First-principles data

YInO3 [P63cm] | BLYP | volume 14.8 Å³ per atom; vs experimental value: volume = 13.86 Å³/atom (diffraction)
chalcocyanite (copper sulphate) | MACE-MPA-0 (a learned potential that was trained on PBE), at its own relaxed structure and not DFT's | volume 12.2 Å³ per atom; vs experimental value: volume = 11.27 Å³/atom (100 K, diffraction)
CsYHgSe3 [Cmcm] | PBE0 | volume 32.1 Å³ per atom; vs experimental value: volume = 30.65 Å³/atom (153 K, diffraction)
antifluorite dipotassium selenide | PBE+D3 | volume 36.7 Å³ per atom; vs experimental value: volume = 37.69 Å³/atom (diffraction)
orthorhombic strontium zirconium oxide [Pnma] | r²SCAN0 | volume 13.7 Å³ per atom; vs experimental value: volume = 13.79 Å³/atom (diffraction)
FePS3 (iron thiophosphate) [C2/m] | RPBE | volume 25.9 Å³ per atom; vs experimental value: volume = 19.57 Å³/atom (diffraction)
CaF2 (calcium difluoride) [Fm-3m] | rVV10 | volume 13.6 Å³ per atom; vs experimental value: volume = 13.59 Å³/atom (diffraction)
CrF2 (chromous fluoride) [P2_1/c] | GGA-PBEsol | volume 13.0 Å³ per atom; vs experimental value: volume = 12.96 Å³/atom (diffraction)
MoBr3 (molybdenum(III) bromide) [Pmmn] | r²SCAN+rVV10 | volume 28.7 Å³ per atom; vs experimental value: volume = 28.53 Å³/atom (diffraction)
KZn4(BO3)3 [P2/c] | GGA-PBEsol | volume 12.7 Å³ per atom; vs experimental value: volume = 12.70 Å³/atom (diffraction)
intermetallic ScAg2 [I4/mmm] | r²SCAN+D4 | volume 18.3 Å³ per atom
rock-salt europium monosulfide | r2SCAN meta-GGA | volume 25.2 Å³ per atom; vs experimental value: volume = 26.58 Å³/atom (diffraction)
Th3P4-type trizirconium tetranitride | r²SCANh | volume 11.1 Å³ per atom; vs experimental value: volume = 10.94 Å³/atom (diffraction)
Hf3Ge2 [P4/mbm] | DFT-LDA | volume 17.8 Å³ per atom
B2 cobalt monoaluminide [Pm-3m] | LAK | volume 12.0 Å³ per atom
BiRbGeS4 [P2_1/c] | LAK | volume 29.3 Å³ per atom; vs experimental value: volume = 27.41 Å³/atom (153 K, diffraction)
cesium erbium zinc selenide (CsErZnSe3) [Cmcm] | revTPSS | volume 29.8 Å³ per atom; vs experimental value: volume = 29.45 Å³/atom (153 K, diffraction)
sulvanite copper niobium sulfide | GGA-PBEsol | volume 20.0 Å³ per atom; vs experimental value: volume = 20.80 Å³/atom (294 K, diffraction)
MnB4 [P21/c] | r²SCAN, at 300 K with vibrations | volume 7.3 Å³ per atom; vs experimental value: MnB4 (C2/m): volume = 7.33 Å³/atom (diffraction)
lead bismuth vanadium oxide (Pb3BiV3O12) [Cc] | BLYP | volume 18.4 Å³ per atom
lillianite (Bi2Pb3S6) | RPBE (remark: it relaxed far from the starting structure) | volume 28.1 Å³ per atom; vs experimental value: volume = 25.89 Å³/atom (diffraction)
lacunar spinel V4GaSe8 [F-43m] | GGA-PBEsol | volume 19.5 Å³ per atom; vs experimental value: volume = 20.02 Å³/atom (diffraction)
KSbSe2 [P-1] | GGA-PBEsol | volume 30.1 Å³ per atom; vs experimental value: volume = 30.48 Å³/atom (diffraction)
titanium aluminium carbide 312 MAX phase | vdW-DF3-opt2 | volume 12.6 Å³ per atom
Ag2KPS4 [I-42m] | r²SCAN+rVV10 | volume 22.1 Å³ per atom; vs experimental value: volume = 22.56 Å³/atom (diffraction)
Ag2In2GeSe6 [Cc] | GGA-PBEsol | volume 25.6 Å³ per atom; vs experimental value: volume = 25.76 Å³/atom (diffraction)
fcc copper | HSEsol | volume 11.5 Å³ per atom; vs experimental value: volume = 11.81 Å³/atom (diffraction)
Sn2ZnSr2OS6 [P-42_1m] | PBE+D3 | volume 24.5 Å³ per atom
Sc5Ga3 [P63/mcm] | DFT-LDA | volume 19.6 Å³ per atom
wurtzite aluminium nitride | HSE06 hybrid DFT | volume 10.4 Å³ per atom; vs experimental value: volume = 10.43 Å³/atom (diffraction)
CsOH (caesium hydroxide) [Cmc2_1] | rev-vdW-DF2 | volume 18.2 Å³ per atom
alpha-samarium metal | PBE0 | volume 35.5 Å³ per atom; vs experimental value: volume = 33.12 Å³/atom (diffraction)